MnP-type CrP (Pnma): calculated and measured properties

Formation energy: calculated: DFT (PBEsol) -0.652 eV/atom; DFT (LDA) -0.676 eV/atom; DFT (PBE) -0.556 eV/atom; SevenNet-0 (machine-learned potential) -0.629 eV/atom; PET-OMat-S (machine-learned potential) -0.565 eV/atom; SevenNet-l3i5 (machine-learned potential) -0.611 eV/atom; DFT (r2SCAN) -0.432 eV/atom; MACE-MPA-0 (machine-learned potential) -0.563 eV/atom | measured: -106.7 kJ/mol, or -0.5529 eV/atom (formation enthalpy, 298 K); -124.2 kJ/mol, or -0.6434 eV/atom (formation enthalpy, 298.15 K, chemical vapour transport equilibria); -124 kJ/mol, or -0.643 eV per atom (formation enthalpy, give or take 0.044, at 298 K, by chemical transport)
Density: calculated: DFT (LDA) 5.99 g/cm³; DFT (PBEsol) 5.872 g/cm³; DFT (PBE) 5.68 g/cm³ | measured: 5.5 g/cm³ (single crystal, 300 K, electrolytic crystals, specific gravity); 5.49 g/cm³ (X-ray); 5.46 g/cm³ (MnP type, powder, direct density measurement)
Volume: calculated: PET-OMAD-S (machine-learned potential) 11.72 Å³/atom; DFT (LDA) 11.48 Å³/atom; MACE-MPA-0 (machine-learned potential) 12.22 Å³/atom; SevenNet-l3i5 (machine-learned potential) 12.14 Å³/atom; DFT (PBEsol) 11.73 Å³/atom; PET-OMat-S (machine-learned potential) 12.18 Å³/atom; DFT (r2SCAN) 11.97 Å³/atom; SevenNet-0 (machine-learned potential) 12.19 Å³/atom; RPBE 12.41 Å³/atom; DFT (PBE) 12.13 Å³/atom | measured: 12.47 Å³/atom (diffraction)